Within DFT (r2SCAN), Sc4Cu2AgGa (space group R-3m) is found to have an average volume per atom of 18.2 A^3/atom. Within DFT (r2SCAN), tetragonal MoRh₆Sn (space group P4/mmm) is found to have an average volume per atom of 14.6 A^3/atom. cubic Nb₃Mo₁₃ (space group Pm-3m) was studied in DFT (r2SCAN), where its average volume per atom equals 16.0 A^3/atom. La3MgZn2 (space group P4/mmm) was studied in DFT (r2SCAN), where its average volume per atom equals 28.1 A^3/atom. monoclinic Fe₄Te₃Se (space group C2) was studied in r²SCAN+rVV10, where its average volume per atom equals 24.2 A^3/atom. Within r²SCAN+rVV10, hexagonal Cs₂K₃AuP₂ (space group P6₃/mmc) is found to have an average volume per atom of 34.9 A^3/atom. Within DFT (r2SCAN), monoclinic K₃LuV₂O₈ (space group P2₁/m) is found to have an average volume per atom of 15.8 A^3/atom. Experiment gives K3LuV2O8 (P-3m1) a volume of 16.07 Å³/atom (293 K, diffraction). Within DFT (r2SCAN), Ca8Mg2Rh (space group C2/m) is found to have an average volume per atom of 33.9 A^3/atom. Within DFT (r2SCAN), orthorhombic ZrRuAl (space group Cmcm) is found to have an average volume per atom of 17.1 A^3/atom. Within DFT (r2SCAN), cubic FeCoRuGe (space group F-43m) is found to have an average volume per atom of 12.5 A^3/atom. Within DFT (r2SCAN), rhombohedral Ce₄Fe₃B₆ (space group R-3m) is found to have an average volume per atom of 13.8 A^3/atom. Within r²SCAN+rVV10, rhombohedral KAmNb₆Cl₁₈ (space group R3) is found to have an average volume per atom of 24.4 A^3/atom. monoclinic MgPdPt₄ (space group P2₁/m) was studied in DFT (r2SCAN), where its average volume per atom equals 15.2 A^3/atom. Within r²SCAN+U, triclinic V₂(HPO₄)₃(PO₄) (space group P1) is found to have an average volume per atom of 10.6 A^3/atom. orthorhombic La₂ZnIn₃ (space group Fmmm) was studied in DFT (r2SCAN), where its average volume per atom equals 27.3 A^3/atom. Within DFT (r2SCAN), orthorhombic Tl₂Ca₄O₆(CO₃) (space group Imm2) is found to have an average volume per atom of 13.1 A^3/atom. Within DFT (r2SCAN), cubic RaSrCaSeO₆ (space group F-43m) is found to have an average volume per atom of 13.7 A^3/atom. Within DFT (r2SCAN), tetragonal CrFeIr₆ (space group P4/mmm) is found to have an average volume per atom of 13.8 A^3/atom. Within DFT (r2SCAN), trigonal Ca₂Cu₄GeSi (space group P-3m1) is found to have an average volume per atom of 18.1 A^3/atom. Within r²SCAN+rVV10, monoclinic ZrTeS (space group Pm) is found to have an average volume per atom of 25.1 A^3/atom. monoclinic C₆H₅Cl₂N (space group P2₁/c) was studied in r²SCAN+rVV10, where its average volume per atom equals 11.3 A^3/atom. As measured, it has a volume of 12.62 Å³/atom (293 K, diffraction). Within r²SCAN+rVV10, rhombohedral KInH (space group R-3m) is found to have an average volume per atom of 25.8 A^3/atom. SrMgAlSn2 (space group I-4m2) was studied in DFT (r2SCAN), where its average volume per atom equals 27.1 A^3/atom. Within DFT (r2SCAN), orthorhombic Au₄In₃Si (space group Pmm2) is found to have an average volume per atom of 20.1 A^3/atom. Within r²SCAN+U, Co2Pd2O7 (space group Fd-3m) is found to have an average volume per atom of 10.1 A^3/atom. Within r²SCAN+rVV10, monoclinic FrBi₅S₈ (space group C2/m) is found to have an average volume per atom of 28.8 A^3/atom. cubic MgPt₆Cu (space group Fm-3m) was studied in DFT (r2SCAN), where its average volume per atom equals 14.8 A^3/atom. cubic LiNbOsAl (space group F-43m) was studied in DFT (r2SCAN), where its average volume per atom equals 14.6 A^3/atom. Within r²SCAN+rVV10, C5H4Cl2N2O (space group Pna21) is found to have an average volume per atom of 11.9 A^3/atom. When it is measured, the volume is 12.48 Å³/atom (100 K, diffraction). Within r²SCAN+rVV10, rhombohedral CO₂ (space group R-3c) is found to have an average volume per atom of 13.5 A^3/atom. Measurements on CO2 (Pa-3) find a volume of 14.82 Å³/atom (150 K, diffraction). Within DFT (r2SCAN), CaPd4SnP2 (space group P4/mmm) is found to have an average volume per atom of 17.7 A^3/atom. rhombohedral Ca₃PuO₆ (space group R-3) was studied in r²SCAN+U, where its average volume per atom equals 15.0 A^3/atom.